Simulation summary

When an ultrathin sheet of Tl2ClI (biaxial strain ε_∥ = +6%) is calculated with rSCAN, the energy relative to the unstrained structure is 27.53 meV per atom and the mean in-plane stress (σ_xx + σ_yy)/2 (negative in compression) is 1.098 N/m.
When 2H-WSe2 (space group P6_3/mmc, no. 194) (pressure: 2 GPa) is calculated with PBE+D3(BJ) (remark: without LO-TO splitting), the highest-frequency Γ mode without LO–TO splitting is 310 1/cm. In the lab, WSe2 (P63/mmc) at ambient pressure shows a highest zone-centre phonon of 310 cm⁻¹ (resonant Raman scattering).
When the Co-Ni-Cu compound Co3Ni4Cu3 (space group P3m1, no. 156) is calculated with EAM (force field), the V/N is 11.3 Å³/atom.
We ran MACE-MPA-0 (machine-learned potential) on BaPbTi2S6 (barium lead titanium sulfide) (space group P4/mmm, no. 123) and found that its V/N is 22.0 Å³/atom.
We ran SCAN on spinel Zr3N4 and found that its computed smallest direct gap is 1.136 eV. Experimentally, Zr3N4 (cubic (c-Zr3N4), I-43d) has a band gap of 1.6 eV.
When NbTaAsP (space group Imm2, no. 44) (+1% equibiaxial strain in (100), other strain components zero) is calculated with DFT (LDA) (remark: doubtful: the k-mesh, or the interpolation on it, may be too coarse), the D(E) averaged from about 0.2 eV below to about 0.2 eV above E_F is 0.149 states/eV per atom.
We ran SCAN on PbGe7 (lead germanide) (space group P3m1, no. 156) and found that its D(E) averaged from about 0.2 eV below to about 0.2 eV above E_F is 0.113 states/eV per atom.
When YGa2AlN4 (yttrium gallium aluminum nitride) (space group Pm, no. 6) (-1.6% [100] uniaxial strain) is calculated with revTPSS, the computed band-gap energy is 1.20 eV.
When orthorhombic MgSiN2 (space group Pna2_1, no. 33) (+2% equibiaxial strain in (010), other strain components zero) is calculated with DFT-PBEsol, the electron effective mass is 0.34 m_0.
When NdOI (space group P4/nmm, no. 129) (pressure: 8 GPa) is calculated with HSEsol, the maximum atom-resolved spin moment is 2.844 μ_B.
When PtNiSi2 (space group Pmc21) (+1% biaxial strain in the (010) plane) is calculated with DFT (LDA), the V/N is 13.3 Å³/atom.
When MnNiH4 (manganese nickel hydride) (space group P4/mmm, no. 123) is calculated with vdW-DF2, the ΔH_f is 0.08 eV atom⁻¹.